Simulation summary

PBE run on Li2ScTaS4 (P2/m) finished: volume = 16.9 A^3/atom
PBE run on Te (Pm-3m, #221) finished: volume = 32.8 A^3/atom; vs measured: Te (P3121): volume 33.94 Å³/atom (diffraction)
MACE-MPA-0+D3(BJ) (machine-learned potential) run on CaBa5N2Sb2 (I4/mmm, #139) finished: volume = 30.8 A^3/atom
MACE-MPA-0+D3(BJ) (machine-learned potential) run on TiHfO4 (I41/amd, #141) finished: volume = 12.2 A^3/atom
PBE run on InN (F-43m, #216) finished: volume = 16.0 A^3/atom; vs measured: InN (P63mc): volume 15.39 Å³/atom (diffraction)
MACE-MPA-0 (machine-learned potential) run on MgCdCu4Si2Se8 (Pm) finished: volume = 22.9 A^3/atom
CHGNet 0.3.0 (machine-learned potential) run on SnPbTe2 (P4/mmm, #123) finished: volume = 34.2 A^3/atom
GFN1-xTB (tight binding) run on Sn4SiGe3 (Cm, #8) finished: volume = 28.0 A^3/atom